Calculated properties

When GeH3Cl in Cmc21 (at 1.5 GPa) is calculated with rev-vdW-DF2 (remark: without LO-TO splitting), the highest-frequency Γ mode without LO–TO splitting is 2139 cm⁻¹.

When SrLaRh2N2 in P-4m2, no. 115 is calculated with PBEsol (remark: without LO-TO splitting), the highest-frequency Γ mode without LO–TO splitting is 803 cm⁻¹.

When CdIn2SiN4 in I-42m, no. 121 is calculated with HSE06, the volume is 13.5 Å³/atom.

We ran PBEsol on LuTiSbO6 in P312 and found that its Hill shear modulus is 77.84 GPa, its E_VRH is 201.4 GPa, its elastic stiffness constant C11 is 304.1 GPa, its elastic stiffness constant C12 is 141.8 GPa and its elastic stiffness constant C13 is 109.2 GPa.

Experimentally, unstrained BN (hexagonal, AA' stacking, P63/mmc) has a highest zone-centre phonon of 1366 cm⁻¹ (Raman spectroscopy). When BN in P-6m2, no. 187 (+1.5% uniaxial strain along [0001]) is calculated with GFN1-xTB (tight binding) (remark: without LO-TO splitting), the highest-frequency Γ mode without LO–TO splitting is 1255 cm⁻¹.

We ran HSE06 on Mg3Hg2Se5 in R3m, no. 160 (on the lattice of Cd3Hg2Se5) and found that its computed Eg (direct) is 1.178 eV.

We ran r2SCAN on CsRbCaCl4 in I4mm, no. 107 (+2.4% biaxial strain in the (001) plane, other dimensions held) and found that its energy relative to the unstrained structure is 5.861 meV atom⁻¹ and its average of the two in-plane principal stresses (tension taken as positive) is 1.053 GPa.

When Hf2PbN in P6_3/mmc, no. 194 is calculated with r2SCAN, the ρ_calc is 13.92 g/cm3, the nearest-neighbor distance averaged over all atoms is 2.469 Å, the lattice parameter along the a axis is 3.298 Å, the c lattice constant is 14.64 Å and the average Pb-site bond length (6 nearest neighbors) is 3.099 Å.

We ran PBEsol on Sc3CoAl4 in Im-3m and found that its net spin moment is 0.17 μB per atom.

We ran HSE06 on ZnAl2SnN4 in I-4, no. 82 (remark: doubtful: it includes the strain energy of another functional's geometry) and found that its formation energy from the elements is -0.73 eV/atom.

When LuGaAl2O6 in R3m, no. 160 is calculated with N12, the one-third of the trace of the high-frequency dielectric tensor is 3.657, the long-wavelength index of refraction (isotropic average) is 1.912 and the signed birefringence (nε − nω) is -0.043.

When In2Ga4N4SbAs in C2 is calculated with PBEsol, the formation energy from the elements is -0.09 eV/atom.